First-principles data

GGA-PBEsol gives ZrTa5C6 (C2/m) a density of states within about 0.4 eV of the Fermi energy of 0.308 states/eV per atom. GGA-PBE predicts that PdAuSn8 (C222) (+0.8% uniaxial strain along [010]) has a density of states within about 0.2 eV of the Fermi energy of 0.382 states/eV per atom. HSE predicts that a two-dimensional (2D) nanosheet of SnSSe (remark: doubtful) has an E_vac − E_CBM of 5.16 eV. r²SCAN predicts that TiTaCN (R3m) (remark: doubtful: it includes the strain energy of another functional's geometry) has a ΔE_f of -1.27 eV/atom. GGA-PBEsol gives Al3SbAs2 (P3m1) a ΔE_f of -0.29 eV/atom. As measured, PbZrO3 (Amm2) at ambient pressure has a volume of 14.36 Å³/atom (diffraction). DFT-LDA gives PZO (Amm2) (at a pressure of 1.5 GPa) a cell volume per atom of 14.0 Å3/atom. When unstrained Mo0.5W0.5S2 (alloy, 2H, P63/mmc) is measured, the smallest direct gap is 1.94 eV (80 K, reflectance spectroscopy). rev-vdW-DF2 predicts that WMoS4 (P-6m2) (+3% uniaxial strain along [11-20]) has a computed E_g^dir of 1.377 eV. rSCAN predicts that zinc-blende gallium arsenide (F-43m) (+1.5% (001) biaxial strain, out-of-plane dimension fixed) has an elastic strain energy of 5.189 meV per atom and an average in-plane normal stress (+ tensile, − compressive) of 2.395 GPa. MACE-MPA-0 (machine-learned potential) gives ordered Ge0.5Si2.5N4 (Pm) (uniaxial strain ε = +2.4% along [001]) a cell volume per atom of 11.0 Å3/atom. DFT-LDA gives ordered Zr0.25Ti0.75Si (Pmmm) a density of states within about 0.2 eV of the Fermi energy of 0.577 states/eV per atom. r²SCAN predicts that Ni6GeO8 (P63mc) has a largest local spin magnetic moment μ_spin of 1.580 Bohr magnetons. revTPSS gives Co2PtPd (Pmmm) ((001) plane strained biaxially by +1.5%) a density of states within about 0.2 eV of the Fermi energy of 0.953 states/eV per atom, a Fermi velocity averaged over the Fermi surface of 3.502 10⁵ m/s, a spin polarisation in the vicinity of the Fermi level of -63.20 % and a largest local spin magnetic moment μ_spin of 1.941 Bohr magnetons. WC predicts that lead(II) chloride (P42/mnm) has an orientationally averaged effective hole mass (harmonic average) of 1.129 m₀. PET-OMat-S (machine-learned potential) gives zinc-blende calcium telluride a total energy with respect to the NaCl-type structure of 240.1 meV per atom. PBE+D3(BJ) predicts that AlBP2 (P-3m1) (remark: doubtful) has a cell volume per atom of 15.0 Å3/atom. Experiment gives FeAlF5 (Immm) a volume of 11.71 Å³/atom (diffraction). PET-OMat-S (machine-learned potential) gives FeAlF5 (Immm) a cell volume per atom of 12.3 Å3/atom. In the lab, unstrained Cd0.5Zn0.5Se (alloy, F-43m) shows a band gap of 2.1 eV (experimental value quoted from Adachi's 2009 compilation). HSE06@PBE predicts that ordered Cd0.5Zn0.5Se (Cm) ((001) plane strained biaxially by -0.8%) has a computed E_g of 1.79 eV. HSEsol gives Mn2Sb2Te5 (P-3m1) (applied [1-100]–[0001] shear of +1.5%) a net magnetic moment μ of 1.11 μ_B/atom. MACE-MPA-0 (machine-learned potential) gives PdNi (C2/m) a G_Hill of 58.95 GPa, a VRH-averaged elastic modulus E of 158.6 GPa, a ν (Hill average) of 0.345, a longitudinal acoustic velocity (polycrystalline average) of 4.918 km/s, an isotropic aggregate V_S of 2.390 km/s and a Debye temperature Θ_D from the average sound velocity of 337.6 K. PW91 predicts that ordered Hf0.5Zr0.5O2 (P-4m2) (remark: doubtful) has an orientationally averaged effective hole mass (harmonic average) of 1.296 m₀. r²SCAN predicts that Mn2FePtZn4 (Pmmm) (uniaxial strain ε = +2% along [100]) has a density of states within about 0.2 eV of the Fermi energy of 0.406 states/eV per atom, a spin polarisation in the vicinity of the Fermi level of -31.13 %, a largest local spin magnetic moment μ_spin of 3.804 Bohr magnetons, an elastic strain energy of 1.722 meV per atom and a uniaxial tensile stress (negative in compression) of 1.882 GPa. r²SCAN predicts that TiGeSi (C2/c) (+1.6% biaxial strain in the (001) plane) has a density of states within about 0.2 eV of the Fermi energy of 0.334 states/eV per atom, an elastic strain energy of 6.434 meV per atom and an average in-plane normal stress (+ tensile, − compressive) of 4.282 GPa. GGA-PBE gives KBiZr2O6 (Amm2) an orientationally averaged effective hole mass (harmonic average) of 1.780 m₀. GGA-PBEsol predicts that ordered AlP0.5As0.5 (P3m1) has an electron effective mass of 0.36 m₀. TPSS predicts that ordered Nb0.5Ta0.5C (R3m) has a computed E_g of 0.00 eV. Experiment gives unstrained ZrC (NaCl type, Fm-3m) a Debye temperature of 690 K (from elastic constants). Experiment gives unstrained ZrC (cubic, Fm-3m) a Poisson's ratio of 0.19. GGA-PBE predicts that zirconium carbide (Fm-3m) (fixed TaC cell) has a ν (Hill average) of 0.258, a longitudinal acoustic velocity (polycrystalline average) of 9.462 km/s, an isotropic aggregate V_S of 5.406 km/s and a Debye temperature Θ_D from the average sound velocity of 798.6 K. revTPSS gives boron arsenide (P63/mmc) a density of states within about 0.2 eV of the Fermi energy of 0.313 states/eV per atom, a Fermi velocity averaged over the Fermi surface of 11.37 10⁵ m/s and an energy relative to zinc blende of 907.6 meV per atom. rev-vdW-DF2 gives Ca3P2As4Cl4 (P3m1) a cell volume per atom of 23.7 Å3/atom. HSE predicts that Cd4SSeTe2 (Pmm2) has a computed E_g of 0.00 eV. EAM (force field) predicts that hcp nickel (+3% (0001) biaxial strain, out-of-plane dimension fixed) has an elastic strain energy of 24.52 meV per atom and an average in-plane normal stress (+ tensile, − compressive) of 10.94 GPa. GGA-PBEsol predicts that Fe2Ni3 (R-3m) ((0001) plane strained biaxially by +0.75%) has a density of states within about 0.2 eV of the Fermi energy of 1.195 states/eV per atom, a spin polarisation in the vicinity of the Fermi level of -55.21 %, a largest local spin magnetic moment μ_spin of 2.450 Bohr magnetons, an elastic strain energy of 1.265 meV per atom and an average in-plane normal stress (+ tensile, − compressive) of 3.062 GPa. r²SCAN+D3(BJ) gives Zr3STe5 (P3m1) ((0001) plane strained biaxially by -3%) a cell volume per atom of 28.2 Å3/atom.